Calculated properties

Q: What does r2SCAN+D3(BJ)-ATM give for orthorhombic tantalum tungsten vanadium sulfide Ta2WVS8 (Pmm2, No. 25) (remark: doubtful)?
A: The electron spin polarization in an energy window around E_F is -20.53 %.

Task: estimate the PBEsol result for a silicon-on-magnesium substitution in geikielite (MgTiO3) (substituted fraction x = 1/8).
Answer: energy of substitution 2.89 eV

Task: estimate the PBEsol result for orthorhombic intermetallic NbW4Mo2 (Fmm2, No. 42).
Answer: elastic Debye temperature θ_D 387.2 K

Q: What does r2SCAN+rVV10 give for a zinc-on-silicon substitution in C40 CrSi2 (P6222, No. 180) (substituted fraction x = 1/18) (remark: doubtful: it includes the strain energy of another functional's geometry)?
A: The energy of substitution is 0.97 eV.

Q: What does r²SCAN give for rhombohedral Zr4Se7S (R3m, No. 160)?
A: The crystallographic density D_x is 4.998 g cm⁻³, the mean nearest-neighbour distance is 2.655 Å, the lattice constant a is 7.619 Å, the unit cell dimension c is 18.83 Å, the average distance from S to its 3 nearest neighbors is 2.571 Å and the average distance from Se to its 3 nearest neighbors is 2.700 Å.

Task: estimate the HSE06 result for a (010) film of intermetallic Ag5Cu (thickness ≈ 8 Å, indexed as {11-20} in the underlying hexagonal cell, Au substituted for the outermost Ag).
Answer: vacuum work function 4.68 eV

Q: What does HSE06 give for Hf substituting for La in LaLuO3 (Pnma) (1 in 8)?
A: The computed maximum gap around the Fermi energy is 4.862 eV, the computed E_gap (HOMO-LUMO) is 0.674 eV, the net magnetic moment of the simulation cell (spin only) is 1 μ_B and the maximum local spin moment is 0.187 μ_B.
Measurements on LaLuO3 (Pnma) find an optical gap of 5.6 eV (at an unstated temperature, on a single crystal).

Task: estimate the DD-r2SCANH result for a phosphorus-on-selenium substitution (site 1 of 3) in orthorhombic SrHgGeSe4 (Ama2, No. 40) (substituted fraction x = 1/16).
Answer: net magnetic moment of the simulation cell (spin only) 1 μ_B and maximum local spin moment 0.340 μ_B

Task: estimate the PBEsol result for an aluminum-on-indium substitution in trigonal intermetallic Mg3La3AuIn2 (P31m, No. 157) (substituted fraction x = 1/12).
Answer: energy of substitution 0.45 eV

Q: What does HSE06 give for weissbergite (TlSbS2) (P-1, No. 2)?
A: The computed maximum gap around the Fermi energy is 1.620 eV and the computed E_gap (HOMO-LUMO) is 1.620 eV.
Experimentally, it has a band gap of 1.67 eV (direct).

Q: What does HSE06 give for monoclinic Ag2Ga2STe3 (C2, No. 5)?
A: The average distance from Ga to its 4 nearest neighbors is 2.554 Å.

Task: estimate the r2SCAN+D3(BJ) result for a sheet of W2S3Te (P2/m) (2 layers).
Answer: direction-averaged hole mass m_h (harmonic mean) 1.808 m_0